Simulation summary

Task: estimate the PET-OMAD-S+D3(BJ) (machine-learned potential) result for Cl5GaH2 (P1, no. 1).
Answer: V/N 21.6 Å³/atom

Task: estimate the PBEsol result for Hg2Zn3S4Se (R3m) (remark: without LO-TO splitting).
Answer: highest Γ-point phonon frequency 331 cm-1

Task: estimate the HSEsol result for Au5Cu (P-62m).
Answer: mean density of states in a window of roughly ±0.2 eV centred on E_F 0.251 states/eV per atom

Task: estimate the PET-OMAD-S (machine-learned potential) result for Mg4ZnO5 (R-3m).
Answer: lowest ω_opt(Γ) (< 0 if imaginary) 113.4 cm-1, average lattice thermal conductivity at 300 K 12.04 W m-1 K-1, κ_L (⊥ c, 300 K) 14.64 W m-1 K-1, c-axis component of the lattice thermal conductivity tensor at 300 K 6.836 W m-1 K-1 and orientation-averaged phonon thermal conductivity at 300 K for isotopically pure material 12.67 W m-1 K-1

Q: What does WC give for Pb2Sn2HgS5 (Cm)?
A: The m_e* is 0.31 mₑ.

Q: What does rVV10 give for S4Te2Zr3 (P3m1, no. 156)?
A: The mean density of states in a window of roughly ±0.2 eV centred on E_F is 0.285 states/eV per atom.

Q: What does r2SCAN give for NaGaH4 (sodium gallium hydride) (F-43m, no. 216)?
A: The density ρ is 1.974 g/cm^3, the ⟨d_NN⟩ is 1.782 angstrom, the lattice parameter along the a axis is 6.879 angstrom and the mean bond length between the Na site and its 12 nearest neighbours is 2.839 angstrom.

Task: estimate the r2SCAN+D3(BJ) result for GaMg6NTl (F-43m, no. 216).
Answer: mean density of states in a window of roughly ±0.4 eV centred on E_F 0.369 states/eV per atom and mixing enthalpy with respect to Fm-3m Mg6Tl2N and Fm-3m Mg6Ga2N 5.714 meV/atom

Task: estimate the r2SCAN result for Cl3InK (R3, no. 146).
Answer: lattice parameter along the a axis 7.573 angstrom, lattice parameter c 19.14 angstrom, density ρ 2.728 g/cm^3, ⟨d_NN⟩ 2.708 angstrom, minimum distance from Cl to its nearest neighbors 2.524 angstrom and longest Cl bond length in the first coordination shell 2.566 angstrom

Task: estimate the DD-r2SCANH result for delafossite LaCuO2 (R-3m).
Answer: calculated E_gap 4.59 eV

Task: estimate the PBEsol+SOC result for AgGaHfPd (F-43m, no. 216).
Answer: V/N 16.4 Å³/atom

Task: estimate the PBEsol result for tetragonal thallium indium ditelluride (I4/mcm, no. 140) (pressurized to 1.5 GPa).
Answer: V/N 30.0 Å³/atom
Experimentally, TlInTe2 (I4/mcm) at ambient pressure has a volume of 32.38 Å³/atom (diffraction).

Q: What does rev-vdW-DF2 give for CrB-type CoY (Cmcm, no. 63)?
A: The mean density of states in a window of roughly ±0.2 eV centred on E_F is 0.944 states/eV per atom and the Fermi velocity averaged over the Fermi surface is 1.740 10⁵ m/s.

Task: estimate the r2SCAN result for AlCNSi (P3m1, no. 156) (ε_biax = -1.5% in the (11-20) plane).
Answer: ε_⊥ (normal to the (11-20) plane) 0.704 %

Q: What does r2SCAN give for AlGa4P4Sb (R3m, no. 160)?
A: The lowest ω_opt(Γ) (< 0 if imaginary) is 45.34 cm-1, the average lattice thermal conductivity at 300 K is 29.45 W m-1 K-1, the κ_L (⊥ c, 300 K) is 36.93 W m-1 K-1 and the orientation-averaged phonon thermal conductivity at 300 K for isotopically pure material is 30.58 W m-1 K-1.

Task: estimate the LDA result for S4Se2Sn3 (C2/m, no. 12) (remark: doubtful: it includes the strain energy of another functional's geometry).
Answer: heat of formation -0.45 eV atom⁻¹

Q: What does LDA give for S2Sc2Se (Immm, no. 71)?
A: The V/N is 21.2 Å³/atom.

Task: estimate the DD-RSH-CAM result for chalcopyrite cadmium tin phosphide.
Answer: calculated direct band gap 1.124 eV
Experimentally, it has a band gap of 1.23 eV (77 K, direct, A transition, photoluminescence).

Task: estimate the PBEsol result for Mg4SSeTe2 (P3m1, no. 156) (remark: without LO-TO splitting).
Answer: highest Γ-point phonon frequency 362 cm-1

Task: estimate the PBEsol result for Al2CrNSc (P4/mmm, no. 123).
Answer: heat of formation -0.13 eV atom⁻¹

Q: What does PBEsol give for BiNY2 (P4/nmm, no. 129) (ε_biax = +1% in the (110) plane) (remark: without LO-TO splitting)?
A: The highest Γ-point phonon frequency is 496 cm-1.

Q: What does HSE06 give for As3PSiSnZn2 (P1, no. 1)?
A: The mean bond length at the P site for 4-fold coordination is 2.399 angstrom.

Task: estimate the PBEsol result for ordered ScSb0.2P0.8 (Immm, no. 71).
Answer: V/N 19.3 Å³/atom

Task: estimate the r2SCAN result for MoTi2 (I4/mmm, no. 139).
Answer: in-plane ρλ product 5.647 10⁻¹⁶ Ω m² and ρλ along the c-axis 9.697 10⁻¹⁶ Ω m²